r²SCAN gives Be₂Ge₂PBi₃ (space group C2) a formation energy of 0.1 eV per atom.

BEEF-vdW gives Pt₃TeSSe₄ (space group Cm) (remark: doubtful: it relaxed to a cell whose proportions differ from the given one's by over 8%) a mixing enthalpy with respect to Cm Pt₃S₂Se₄ and Cm Pt₃Te₂Se₄ of 3.363 meV per atom.

r²SCAN predicts that the Ni-Pd-In compound NiPd₂In₃ (space group P-3m1) has a crystal density of 10.18 g/cm3, an average nearest-neighbor distance ⟨dNN⟩ of 2.770 Å, an a of 4.545 Å, a unit-cell edge length c of 5.616 Å and a mean Ni-site bond distance (CN = 8) of 2.777 Å.

PBEsol gives MgTaNi2 (space group Fm-3m) (on the lattice of MgTaRu2) a theoretical bandgap of 0.0 eV.

r2SCAN+D3(BJ)-ATM predicts that Zn₂HfO₄ (zinc hafnium oxide) (space group C2/m) has a formation energy of -2.5 eV per atom.

PBEsol predicts that SrCaY2Au4Zn4 (space group C2/m) (+2.4% biaxial strain in the (001) plane, other dimensions held) (remark: without LO-TO splitting) has a highest optical phonon frequency at Γ of 175 1/cm.

r²SCAN predicts that In₃P₂Sb (space group I-4m2) (at 1 GPa) (remark: without LO-TO splitting) has a highest optical phonon frequency at Γ of 311 1/cm. In experiments on In3P2Sb (alloy, F-43m), the highest zone-centre phonon is 295 cm⁻¹ (film, room-temperature Raman scattering).

MS-PBEl gives CdAu5Ag2 (space group Immm) (remark: doubtful: it includes the strain energy of another functional's geometry) a mixing enthalpy with respect to Cmmm Au₃Ag and Cmmm Cd₃Ag of -62.60 meV per atom.

r²SCAN gives the Ru-Al compound RuAl₄ (space group P-6m2) (on the lattice of AgAl4) a phonon-induced electrical resistivity parallel to the basal plane at 300 K of 10.15 μΩ cm, a ρc (phonon-limited, 300 K) of 7.901 μΩ cm, an EPC constant λ of 0.486 and a mean free path of electrons at 300 K of 10.71 nm.

HSE06 predicts that the Sr-Ti-Pt-In compound SrTiPt₂In (space group I-4m2) has an atomic volume of 22 A^3/atom.

r²SCAN gives Sr₃PbSe₄ (strontium lead selenide) (space group Pmmm) a lowest q = 0 optical phonon frequency ν_opt (minus sign if imaginary) of 23.29 1/cm, a mean clamped-ion dielectric constant of 6.315 and an orientationally averaged refractive index in the long-wavelength limit of 2.513.

r²SCAN predicts that Na₂LaBiTeS₃ (space group Pm) (+0.5% uniaxial strain along [001]) has a lowest q = 0 optical phonon frequency ν_opt (minus sign if imaginary) of 49.45 1/cm, a mean clamped-ion dielectric constant of 6.716 and an orientationally averaged refractive index in the long-wavelength limit of 2.592.

r²SCAN gives ZrPdAl (space group Imma) an atomic volume of 17 A^3/atom.

AM05 predicts that the Y-Mg compound Y₃Mg (space group Pm-3m) has an atomic volume of 29 A^3/atom.

r2SCAN+D3(BJ) gives W₂MoS₅Te (space group Cm) an atomic volume of 20 A^3/atom.

PET-OMAD-S (machine-learned potential) predicts that Ti5Ir (space group P4/mmm) has a lowest q = 0 optical phonon frequency ν_opt (minus sign if imaginary) of 100.2 1/cm.

HSE06 predicts that Pb₅S₃Se₂ (space group R-3m) (-3% uniaxial strain along [0001]) has a theoretical smallest valence-to-conduction band gap at the same k-point of 0.737 eV, an energy relative to the unstrained structure of 4.189 meV per atom and a uniaxial stress σ (positive in tension) of -1.562 GPa.

HISS gives gamma-titanium aluminide (-2% uniaxial strain along [001]) an atomic volume of 16 A^3/atom.

HSE06 gives Pb4CdTe5 (space group Immm) a theoretical bandgap of 0.5 eV.

PBEsol gives CaCdF₄ (calcium cadmium fluoride) (space group P4/mmm) (remark: doubtful: two programs disagree under PBEsol) an isotropic average of the lattice thermal conductivity tensor at 300 K of 4.074 W m-1 K-1, a basal-plane (⊥ c) lattice thermal conductivity at T = 300 K of 4.236 W m-1 K-1, a lattice thermal conductivity in the c direction at 300 K of 3.751 W m-1 K-1 and a κl,avg (300 K, no isotope scattering) of 4.086 W m-1 K-1.

PBEsol predicts that the Hf-Pb compound Hf₂Pb (space group I4/mcm) has an atomic volume of 23 A^3/atom.

PBEsol predicts that Al₃PAsSb (space group C222₁) (at 4.5 GPa) has an atomic volume of 23 A^3/atom.

PBEsol predicts that MgAg2SnS4 (space group P-42m) has a theoretical smallest valence-to-conduction band gap at the same k-point of 0.424 eV.

r²SCAN gives Ti₆N (titanium nitride) (space group P-31m) a lowest q = 0 optical phonon frequency ν_opt (minus sign if imaginary) of 171.6 1/cm.